Formula	Space group	measured	Functional	Remark	Result
KNd(SO4)2	P21/c	-	r2SCAN meta-GGA	4f levels left out	computed smallest direct gap 6.32 eV
Ti3Sn2O10	Cmm2	-	GW (G₀W₀@r²SCAN)	-	computed smallest direct gap 3.57 eV; quasiparticle residue at the top of the valence band 0.73; Z_CBM 0.75; computed band gap including spin-orbit coupling 3.57 eV; computed min. direct gap (incl. SOC) 3.57 eV
BaAgSbSe3	P21/m, monoclinic	-	HSE06 hybrid DFT	-	computed smallest direct gap 1.40 eV; computed band gap including spin-orbit coupling 1.20 eV; computed min. direct gap (incl. SOC) 1.31 eV
Ba2YScO5	Cmc21, orthorhombic	-	HSE06 hybrid DFT	-	computed smallest direct gap 4.72 eV; computed band gap including spin-orbit coupling 4.67 eV
La3NSe3	C2/m	-	HSE06 hybrid DFT	-	computed smallest direct gap 2.38 eV; computed band gap including spin-orbit coupling 2.22 eV
LiVO2Cl2	P21, monoclinic	-	HSE06 hybrid DFT	-	computed smallest direct gap 2.63 eV; computed band gap including spin-orbit coupling 2.60 eV
Co(HSeO3)2·2H2O	P21/c, monoclinic	-	HSE06 hybrid DFT	-	computed smallest direct gap 4.43 eV
C13H19NO3	P21, monoclinic	-	HSE06 hybrid DFT	-	computed smallest direct gap 4.60 eV; computed band gap including spin-orbit coupling 4.52 eV
Pb4Hf2Sb2O13	Imm2, orthorhombic	-	r2SCAN meta-GGA	-	computed smallest direct gap 2.51 eV; computed band gap including spin-orbit coupling 1.73 eV
Cs2Fe(SO4)2·2H2O	P-1, triclinic	-	HSE06 hybrid DFT	-	computed smallest direct gap 4.36 eV
cubic BAs	-	smallest direct gap 4.12 eV (zinc blende, 300 K, spectroscopic ellipsometry), band gap 1.81 eV (cubic)	HSE06 hybrid DFT	-	computed smallest direct gap 4.11 eV; computed band gap including spin-orbit coupling 1.76 eV
reppiaite (Mn5V2O8(OH)4)	-	-	HSE06 hybrid DFT	-	computed smallest direct gap 2.96 eV